Q: What does GFN1-xTB (tight binding) give for ordered Si0.5Ge0.5 in P6_3/mmc, hexagonal?
A: The average DOS within approximately ±0.2 eV of the Fermi level is 0.493 states/eV per atom, the average electron speed at the Fermi level is 6.300 10⁵ m/s, the shear modulus (VRH average) is 34.34 GPa, the Hill-averaged Young's modulus is 92.84 GPa and the E − E(Cm) is 383.7 meV per atom.

Task: estimate the PET-MAD-S 1.6+D3(BJ) (machine-learned potential) result for ordered AlP0.8Sb0.1As0.1 in Pm, monoclinic.
Answer: heat of formation -0.63 eV atom⁻¹

Task: estimate the GGA-PBE result for WZrGa2O8 in Amm2, orthorhombic.
Answer: me* 0.96 mₑ

Q: What does HSE06@PBE give for In2Ge2O7 in Fd-3m?
A: The calculated smallest direct gap is 2.733 eV.
Experiment gives In2Ge2O7 (C2/m) a band gap of 4.43 eV.

Q: What does PBE+D3 give for GaAgSeTe in P3m1, trigonal ([0001] axis strained uniaxially by -0.8%)?
A: The average DOS within approximately ±0.2 eV of the Fermi level is 0.358 states/eV per atom and the average electron speed at the Fermi level is 6.332 10⁵ m/s.

Q: What does PBE+D3 give for ordered Al0.5Ga1.5O3 in R3, rhombohedral?
A: The calculated smallest direct gap is 3.477 eV.
Experimentally, Al0.5Ga1.5O3 (alloy, monoclinic beta, C2/m) has a band gap of 5.15 eV (film, XPS energy loss onset).

Q: What does r²SCAN give for ordered In0.5Al0.5As0.75P0.25 in Pm, monoclinic?
A: The shear modulus (VRH average) is 37.61 GPa, the Hill-averaged Young's modulus is 95.50 GPa, the ν (Hill average) is 0.270, the hardness (Vickers, empirical estimate) is 5.679 GPa and the isotropic aggregate VP is 5.138 km s⁻¹.

Q: What does r²SCAN give for V2ZnO6 in C2, monoclinic ((001) biaxial strain, ε = +2.25%) (remark: doubtful: it includes the strain energy of another functional's geometry)?
A: The strain energy per atom is 4.357 meV per atom.

Q: What does MACE-MPA-0 (machine-learned potential) give for Pd3PtSi4 in Amm2, orthorhombic?
A: The heat of formation is -0.53 eV atom⁻¹.

Q: What does r²SCAN give for ordered In0.5Ga0.25Al0.25N in Pm, monoclinic ([010] axis strained uniaxially by +1%)?
A: The volume is 13.3 Å³ per atom.

Q: What does GGA-PBE give for PdCuNi2Co2 in P3m1, trigonal ([0001] axis strained uniaxially by -2%)?
A: The volume is 11.8 Å³ per atom.

Task: estimate the PET-OMat-S (machine-learned potential) result for VCo2Ge in Fm-3m.
Answer: heat of formation -0.24 eV atom⁻¹

Task: estimate the MACE-MPA-0 (machine-learned potential) result for MoNb7N8 in Pmm2, orthorhombic (remark: without LO-TO splitting).
Answer: ω_max(Γ) 597 1/cm

Q: What does r²SCAN give for Cs2TiCl6 in Fm-3m (at 2 GPa)?
A: The volume is 27.3 Å³ per atom.
As measured, Cs2TiCl6 (Fm-3m) at ambient pressure has a volume of 29.64 Å³/atom (diffraction).

Task: estimate the SCAN result for BaSrTi2O6 in Pmm2 (+2.4% uniaxial strain along [001]).
Answer: volume 12.6 Å³ per atom

Q: What does PBE+U give for AlCoBa2O5 in Imma, orthorhombic?
A: The total magnetic moment per atom is 0.00 μ_B/atom.